Simulation summary

Task: estimate the MS-PBEl result for NiV2S6 (nickel vanadium sulfide) (C2/m).
Answer: density of states within about 0.2 eV of the Fermi level 0.555 states/eV per atom

Task: estimate the PET-MAD-S 1.6 (machine-learned potential) result for Fr3RbK2Bi2 intermetallic (P3m1).
Answer: formation energy -0.46 eV/atom

Q: What does WC give for Ag2InGaO4 (silver indium gallium oxide) (P312)?
A: The energy relative to the P-3m1 order is -23.06 meV/atom.

Task: estimate the EAM (force field) result for Co5Al7 (Amm2) (remark: without LO-TO splitting).
Answer: highest zone-center phonon 331 cm-1

Task: estimate the revTPSS result for Nb4TaC4 (niobium tantalum carbide) (I4/m).
Answer: density of states within about 0.2 eV of the Fermi level 0.353 states/eV per atom

Q: What does PET-OMat-S (machine-learned potential) give for Mn5Ni intermetallic (P-62m)?
A: The volume is 10.7 Å³/atom.

Experiment gives HfN (Fm-3m) a band gap of 0 eV (a metal, no gap).
Q: What does GW (G0W0 from PBE) give for HfN (F-43m)?
A: The calculated band gap is 0.00 eV.

Q: What does SevenNet-l3i5 (machine-learned potential) give for Ti4RuFe3 intermetallic (I4/mmm) ((001)-plane biaxial strain: -2.25%)?
A: The volume is 13.0 Å³/atom.

Q: What does r2SCAN+D3(BJ) give for HgTeSe2 (C2/m)?
A: The calculated smallest direct gap is 0.874 eV.

Task: estimate the SevenNet-0 (machine-learned potential) result for SrCa3Ir2Ag2N2 (Fmmm) (remark: without LO-TO splitting).
Answer: highest zone-center phonon 881 cm-1

Q: What does DFT-r2SCAN give for Li2RaGeSe4 (I-42m) (under uniaxial strain of -2.4% in the [100] direction)?
A: The hole mass (harmonic mean over directions) is 0.897 m_e, the energy relative to the unstrained cell is 1.974 meV/atom and the uniaxial stress, positive in tension is -1.050 GPa.

Q: What does TPSS give for YScN2 (yttrium scandium nitride) (R-3m)?
A: The volume is 13.1 Å³/atom.